Simulation summary

When La3ZnAlO7 [P63] is calculated with HSE06, the theoretical band gap is 5.0 eV. When KCuO2 [Cmcm] is calculated with HSE06, the theoretical band gap is 3.0 eV. We ran HSE06 on Rh2Si3Te3 [R-3] and found that its theoretical band gap is 0.9 eV. When Ca3IrN [Cmcm] is calculated with r²SCAN, the theoretical band gap is 0.0 eV. When Au2In3Sn [Pn-3m] is calculated with r²SCAN, the theoretical band gap is 0.0 eV. We ran DD-r2SCANH with spin-orbit coupling on Ti2Ir2SnTe [I-42d] and found that its theoretical band gap is 1.2 eV. When TiVO4(OH) [P21/c] is calculated with r2SCAN+U+rVV10, the theoretical band gap is 2.5 eV. When ordered Ge0.375Si0.625 [P-3m1] is calculated with HSE06, the theoretical band gap is 0.5 eV. When Cu3Al5As2Se6 [I-43m] is calculated with HSE06, the theoretical band gap is 2.4 eV. We ran HSE06 on Ca5Lu2O8 [Immm] and found that its theoretical band gap is 4.8 eV. We ran r2SCANh on CuZn23O24 [C2/m] and found that its theoretical band gap is 2.2 eV. When Ba9PbBi16O34 [P1] is calculated with HSE06, the theoretical band gap is 2.5 eV. We ran r²SCAN on Hf2Si [I4/mcm] and found that its theoretical band gap is 0.0 eV. We ran HSE06 on BaCu2O4 [I41/a] and found that its theoretical band gap is 2.2 eV. We ran HSE06 on LiMg4RhF12 [P21] and found that its theoretical band gap is 4.0 eV. When Ca4Be3(SeO4)F12 [P1] is calculated with HSE06, the theoretical band gap is 7.5 eV. When Ga2AlN3 [Cmc21] is calculated with HSE06, the theoretical band gap is 3.9 eV. In experiments on Ga2AlN3 (alloy, P63mc), the band gap is 4.09 eV (film, photoluminescence peak). When Mo2CS2 [Cmcm] is calculated with r²SCAN, the theoretical band gap is 0.0 eV. We ran HSE06 on NaSbS2 [R-3] and found that its theoretical band gap is 2.5 eV. As measured, NaSbS2 (C2/c) has an optical gap of 1.73 eV (at room temperature, by diffuse reflectance, on a powder). We ran HSE06 on NbSbS4 [Cmm2] and found that its theoretical band gap is 0.8 eV. When needle-like SrHfSe3 [Pnma] is calculated with r2SCAN+rVV10, the theoretical band gap is 0.5 eV. We ran r2SCAN+rVV10 on Tl11AgSr12Br24Cl12 [Cm] and found that its theoretical band gap is 4.1 eV. We ran HSE06 on Ca2MgN2 [Cmc21] and found that its theoretical band gap is 2.5 eV. We ran HSE06 on perovskite LaInO3 and found that its theoretical band gap is 4.3 eV.